Calculations on Si₂CGe in #160 with DFT (r2SCAN) (remark: doubtful: it includes the strain energy of another functional's geometry) yield a formation energy per atom of 0.38 eV atom⁻¹. With HSE06@PBE, we obtain for InGaSe2 in R3m (remark: doubtful: the step to a band edge, which was taken from another method's bands, may not hold here) a computed direct gap E_g,dir of 0.776 eV. With DFT (r2SCAN), we obtain for a neutral P interstitial (Pᵢ) in Ga₄P₃As in #38 (32-atom cell) (remark: doubtful) a computed largest E_g near the Fermi energy of 0.472 eV. Measurements on GaP0.75As0.25 (alloy, F-43m) find a band gap of 2.12 eV (300 K, indirect, single-crystal epitaxial film, optical measurement). With PBEsol+D3(BJ), we obtain for zinc-blende ZnS in #216 (remark: doubtful: it includes the strain energy of another functional's geometry) a formation energy per atom of -0.88 eV atom⁻¹. When it is measured, the formation enthalpy is -206.1 kJ/mol, or -1.068 eV/atom.